Calculated properties

formula; symmetry; experiment; functional; remark; result
perovskite KCoF3; Pm-3m; ordered moment 3.3 μB (perovskite, for Co); r²SCAN+rVV10; -; spin moment at the Co site 2.57 μ_B
CoPt₃; Pm3̄m; ordered moment 1.64 μB (L1_2 ordered, for Co, bulk, chemically ordered, polarized neutron scattering), ordered moment 0.26 μB (L1_2 ordered, for Pt, bulk, chemically ordered, polarized neutron scattering); PBE0; -; "spin moment at the Co site 2.51 μ_B; spin moment at the Pt site 0.37 μ_B"
pyrite CoS₂; -; ordered moment 0.9 μB (pyrite type, for Co, neutron diffraction and NMR); OFR2; -; spin moment at the Co site 0.94 μ_B
RbCoF3; Pm-3m; RbCoF3 (phase not stated): ordered moment 3 μB (for Co, 4.2 K); vdW-DF3-opt2; -; spin moment at the Co site 2.48 μ_B
shandite Co₃Sn₂S₂; -; ordered moment 0.3 μB (rhombohedral shandite, for Co, earlier transport measurements as cited); r²SCAN0; -; spin moment at the Co site 1.40 μ_B
CdCl2-type CoCl₂; R3̄m; ordered moment 3.1 μB (rhombohedral, for Co, neutron diffraction); BLYP; it relaxed far from the starting structure; spin moment at the Co site 2.52 μ_B
CoBr₂; P3̄m1; ordered moment 2.86 μB (for Co, 4.2 K); vdW-DF-cx; -; spin moment at the Co site 2.42 μ_B
CoGa3; P42/mnm; -; revPBE+D3; -; spin moment at the Co site 0.00 μ_B
inverse spinel CoGa₂O₄; Imma; -; RPBE; -; spin moment at the Co site 2.48 μ_B
ilmenite CoTiO₃; -; ordered moment 3.08 μB (ilmenite, for Co, 1.5 K, neutron powder diffraction); PBE+U; -; spin moment at the Co site 2.55 μ_B
Co₃Al₂Si₃O₁₂ garnet; -; -; PBE+D3; D3 may have made this false; spin moment at the Co site 2.55 μ_B
Heusler Co₂TiAl; Fm3̄m; ordered moment 0.35 μB (for Co); LAK; -; spin moment at the Co site 1.43 μ_B
full-Heusler Co₂MnSn; -; ordered moment 0.75 μB (L2_1, for Co), ordered moment 3.6 μB (L2_1, for Mn); HSEsol; -; "spin moment at the Co site 1.68 μ_B; spin moment at the Mn site 3.96 μ_B"
cubic Co₃O₄; -; ordered moment 3.02 μB (normal spinel, for Co); PBEsol; -; spin moment at the Co site 2.01 μ_B
L21 Co₂TiSn; -; ordered moment 1.03 μB (for Co, Moment per Co); r²SCANh; -; "spin moment at the Co site 1.45 μ_B; spin moment at the Ti site 0.47 μ_B"
orthorhombic CoP; -; -; LAK; -; spin moment at the Co site 0.40 μ_B
columbite CoNb₂O₆; -; -; r²SCAN; -; spin moment at the Co site 2.55 μ_B
hcp Co; -; ordered moment 1.71 μB (powder, for Co); HSE06+D3; -; spin moment at the Co site 2.20 μ_B
Co₂Al₅; P6₃/mmc; -; HSEsol; -; spin moment at the Co site 0.00 μ_B
α-Co₂SiO₄; -; ordered moment 3.3 μB (olivine, for Co, neutron diffraction); r²SCAN+U; -; spin moment at the Co site 2.62 μ_B
inverse spinel CoFe₂O₄; Imma; -; rev-vdW-DF2; -; "spin moment at the Co site 2.35 μ_B; spin moment at the Fe site 3.44 μ_B"
Na₇Co₂O₆; C2/c; -; BEEF-vdW; -; "spin moment at the Co site 2.40 μ_B; spin moment at the O site 0.27 μ_B"
Heusler Co₂FeSi; -; ordered moment 1.2 μB (L2_1 full Heusler, for Co, 300 K, XMCD at L2), ordered moment 2.6 μB (L2_1 full Heusler, for Fe, 300 K, XMCD at L2); HSEsol; -; "spin moment at the Co site 1.57 μ_B; spin moment at the Fe site 3.28 μ_B"
spinel CoCr₂O₄; -; -; r²SCAN+U; -; "spin moment at the Co site 2.48 μ_B; spin moment at the Cr site 2.45 μ_B"